DFT results

crystal & space group & case & functional & remark & result & observed \\
\hline
tetragonal InGaSc$_{2}$N$_{4}$ & No. 111 & - & GGA-PBE & - & calculated band gap E$_{g}$ 1.52 eV & - \\
orthorhombic TiWAl$_{4}$ & No. 38 & - & r²SCAN & - & electronic DOS in a window of about ±0.2 eV centered on the Fermi energy 0.571 states/eV per atom & - \\
tetragonal Ta$_{2}$WMo$_{2}$ & No. 107 & (001)-plane biaxial strain: -0.75% & GGA-PBE & - & volume 16.4 A^3/atom & - \\
monoclinic ScGa$_{3}$Al$_{2}$N$_{6}$ & No. 8 & ε_[100] = +1.5%, uniaxial & GGA-PBE & - & cell parameter a 11.99 Å; unit cell dimension b 3.225 Å; c-axis length 7.653 Å; D$_{calc}$ 4.550 g cm⁻³; mean nearest-neighbour distance 1.943 Å; minimum distance from Ga to its nearest neighbors 1.953 Å & - \\
tetragonal Ni$_{2}$InBi & No. 99 & - & GGA-PBEsol & - & formation energy per atom 0.11 eV/atom & - \\
SnWO5 & I4mm & at 20 GPa & HSE06@PBE & - & calculated band gap E$_{g}$ 1.69 eV & - \\
tetragonal tungsten trisulphide (WS$_{3}$) & No. 129 & under 4.5 GPa pressure & PBE+D3(BJ) & - & cell parameter a 6.254 Å; c-axis length 5.105 Å; D$_{calc}$ 4.658 g cm⁻³; mean nearest-neighbour distance 2.199 Å; minimum distance from W to its nearest neighbors 2.116 Å; longest W bond length in the first coordination shell 2.282 Å & - \\
CaC6 & Pm-3m & - & MACE-MPA-0 (machine-learned potential) & - & bulk elastic modulus 271 GPa & CaC6 (rhombohedral, R-3m): bulk modulus = 119 GPa (300 K, synchrotron x-ray diffraction in diamond-anvil cell) \\
orthorhombic Pd$_{3}$Zn$_{3}$Al$_{2}$ & No. 25 & under 12 GPa pressure & GGA-PBE & - & volume 13.6 A^3/atom & - \\
tetragonal Sr$_{2}$HfTiO$_{6}$ & No. 123 & - & r²SCAN & - & volume 12.9 A^3/atom & - \\
monoclinic ordered Ta$_{0.5}$Nb$_{0.5}$P & No. 7 & 75% unlike-species pairs, Pc ordering & WC & doubtful: it includes the strain energy of another functional's geometry & energy relative to the Pc ordering with 38% unlike pairs -0.111 meV atom⁻¹ & - \\
rhombohedral ordered Sc$_{0.8}$Al$_{0.2}$N & No. 166 & - & GGA-PBEsol & - & formation energy per atom -1.94 eV/atom & - \\
aluminum nitride (AlN) & - & ε_[0001] = +0.5%, uniaxial & r²SCAN & - & average electron effective mass 0.31 m_e & - \\
tetragonal zinc arsenide (Zn$_{3}$As$_{2}$) & No. 137 & - & SevenNet-0 (machine-learned potential) & - & formation energy per atom -0.15 eV/atom & formation enthalpy = -136 kJ/mol, or -0.282 eV/atom \\
orthorhombic CoNiSn$_{2}$ & No. 58 & - & r2SCAN+rVV10 & - & electronic DOS in a window of about ±0.2 eV centered on the Fermi energy 0.535 states/eV per atom & - \\
tetragonal PtCuAl$_{2}$ & No. 99 & - & GGA-PBEsol & - & calculated band gap E$_{g}$ 0.00 eV & - \\